Simulation summary

ordered ZnTe0.5S0.5 [P3m1], (10-10) facet by r²SCAN+rVV10 => surface energy 0.37 J/m²
MoRu3 [P-6m2], N_i by DFT (r2SCAN) => binding energy of one added N atom 0.25 eV, volume that one added N atom takes up 6.7 Å³, change of the cell's net moment with one N atom added 0.00 μB
Ag3SnTe3 [P2_1/c] by r²SCAN+rVV10 => energy of formation -0.03 eV per atom
Ni2HTeO6 [P1] by hybrid DFT (HSE06) => calculated least direct gap 2.30 eV
orthorhombic Y2W3O12 [Pbcn] by r²SCAN+U => energy of formation -2.79 eV per atom [experiment: formation enthalpy -4740 kJ/mol]
CsCl-type YIn by r²SCAN+rVV10 => volume 26.1 Å³ per atom [experiment: volume 27.65 Å³/atom (diffraction)]
As3Te4 [R-3m], (10-17) facet by DFT (LDA) => surface energy 0.32 J/m²
Ba(BrO3)2 (barium bromate) [Fdd2] by hybrid DFT (HSE06) => calculated band gap 6.40 eV
CdSb2O6 [P-31m] by hybrid DFT (HSE06) => net moment 0.00 μB per atom
Th4Pd15Zn [P4/mmm], O_i by DFT (r2SCAN) => binding energy of one added O atom 1.72 eV, volume that one added O atom takes up 12.0 Å³, change of the cell's net moment with one O atom added 0.00 μB
DyNiSi2 [Cmcm] by DFT (r2SCAN) (remark: 4f levels left out) => calculated band gap 0.00 eV
ThNi2Si2 [P4/nmm], (111) facet, no spin by DFT (r2SCAN) => work function 4.02 eV
LaPd2GaSi [P4/nmm], (111) surface by DFT (r2SCAN) => work function 3.78 eV
Pt7Cd [Fm-3m], (110) facet by DFT (r2SCAN) => work function 5.02 eV
CaGaGe [P63/mmc], (0001) surface by DFT (r2SCAN) => surface energy 0.90 J/m²
ordered MgSe0.5S0.5 [P-4m2], (113) facet by r²SCAN+rVV10 => surface energy 0.86 J/m²
NaCdVO4 [Cmcm] by DFT (r2SCAN) => bulk modulus 91 GPa
Sr2MnNbO6 [I4/m] by r²SCAN+U => largest atomic moment 3.30 μB, magnetisation 0.00 T, lead of parallel spins over the best other order -7 meV per magnetic atom
Mg11Rh4In9 [Cmmm] by DFT (r2SCAN) => energy of formation -0.31 eV per atom
K2O2 [Cmce] by DFT (r2SCAN) => energy of formation -1.19 eV per atom [experiment: formation enthalpy -494.1 kJ/mol, or -1.28 eV/atom (298.15 K)]
NbSeOF7 [Pnma] by r²SCAN+rVV10 => energy of formation -2.62 eV per atom
Li3Mo15Se19 [P2_1/m] by DFT (r2SCAN) => density 6.03 g/cm³, energy above competing phases 26 meV/atom, cohesive energy 4.40 eV/atom, states at Fermi level 0.37 per eV per atom
Gd2SnO5 [Pnma] by DFT (r2SCAN) (remark: the magnetic order is undecided) => largest atomic moment 6.88 μB, magnetisation 0.00 T, lead of parallel spins over the best other order -2.1 meV per magnetic atom
ZrTiGe [I4/mmm], (001) facet by DFT (r2SCAN) => work function 3.14 eV